Calculated properties

Crystal; Symmetry; Case; Method; Remark; Result; experiment
monoclinic GeAs; C2/m; -; HSE; -; computed lowest direct bandgap 1.02 eV; band gap 0.8 eV (monoclinic layered, single crystal, 77 K, scanning tunnelling spectroscopy)
ilmenite-type NiMnO3; -; -; derived from a Pourbaix diagram (r2SCAN+U, with tabulated energies of ions and oxides); -; maximum Pourbaix decomposition energy per Ni atom at pH 14 from 0.6 to 1.5 V 0.70 eV; -
CsMg2AuBi2; I4/mmm; -; HSE; -; computed lowest direct bandgap 0.97 eV; -
Cs2NiMnF6; R-3m; -; r²SCAN; -; "maximum on-site magnetic moment 4.20 Bohr magnetons; saturation magnetisation μ_0M_s 0.36 T; energy change from FM to the most stable non-FM ordering -41 meV per magnetic atom"; saturation moment per atom 0.24 μB (12R)
AgHgSbSe2S; Cmc21; -; r2SCAN with spin-orbit coupling; -; "valence-band-edge spin splitting calculated with r²SCAN 16 meV; Rashba parameter at the VBM (r2SCAN) 0.32 eV Å; fraction of the valence-band-edge spin texture along a single axis (r2SCAN) 99 %; overall uniaxial spin fraction at the valence band maximum in r²SCAN 99 %; CBM spin splitting (r2SCAN) 38 meV"; -
RbZr3I6; P-1; -; r2SCAN+D3; -; magnetization M 0.0 μB per atom; -
NaLa2TaO6; R3; -; DD-r2SCANH with spin-orbit coupling; -; E_g^dir − E_g (DD-r2SCANH) 0.00 eV; -
SrCaGa3Al; P3m1; -; r²SCAN; -; magnetization M 0.0 μB per atom; -
Cs3BP2; Immm; -; GGA-PBE; -; heat of formation -0.4 eV/atom; -
Y6FeTe2; P-62m; -; GGA-PBE; -; magnetization M 0.1 μB per atom; -
ordered KBr0.5Cl0.5; Cmc21; -; HSEsol; -; "computed lowest direct bandgap 5.76 eV; density 2.44 g/cm3; signed distance to the hull of all other phases (positive above) 18 meV/atom"; -
RbScCl3; P63/mmc; -; r2SCAN+D3; -; heat of formation -2.3 eV/atom; -
Li4PtHgGe2; R3m; -; r²SCAN; -; bulk modulus 68 GPa; -
MgZnHf2N4; Pm; -; r²SCAN; -; magnetization M 0.0 μB per atom; -
CrSbF8; C2/c; -; r2SCAN+U+rVV10; the magnetic order is undecided; magnetization M 0.3 μB per atom; -
CsAsTeO6; P312; -; diffusion Monte Carlo on cohesion (with LDA's fixed nodes); -; cohesive energy E_coh from diffusion quantum Monte Carlo 3.80 eV/atom; -
In(OH)3; R3c; compare: structure; LDA; -; "DFT-LDA atomic volume 8.61 Å³ per atom; LDA-calculated formation enthalpy ΔH_f at 0 K -1.470 eV/atom"; In(OH)3 (Im-3): formation enthalpy -895 kJ/mol (298 K)
SrCu4As2; R-3m; -; r²SCAN; -; heat of formation -0.4 eV/atom; -
cubic perovskite KUO3; -; -; HSE; -; "computed lowest direct bandgap 3.77 eV; density 6.84 g/cm3"; -
RbNiCl3; P63/mmc; -; PBEsol+DMFT at 600 K, paramagnetic; -; "largest unscreened (instantaneous) local moment along one axis within DMFT 1.90 Bohr magnetons; maximum persistent local moment μ_loc (one Cartesian component, paramagnetic DMFT) 1.9 Bohr magnetons; computed energy gap of the paramagnetic state from dynamical mean-field theory 4.5 eV"; -
Tl5YS4; R3m; -; r2SCAN+rVV10; -; heat of formation -0.9 eV/atom; -
Zr2TiAg2; I4/mmm; -; r²SCAN; -; "density 7.64 g/cm3; signed distance to the hull of all other phases (positive above) 56 meV/atom; cohesive energy per atom 4.40 eV/atom; N(E_F) 0.88 per eV per atom"; -
LiCrF4; P3; -; r2SCAN+U; -; heat of formation -3.1 eV/atom; -
CaThF6; Pmma; -; r²SCAN; -; magnetization M 0.0 μB per atom; -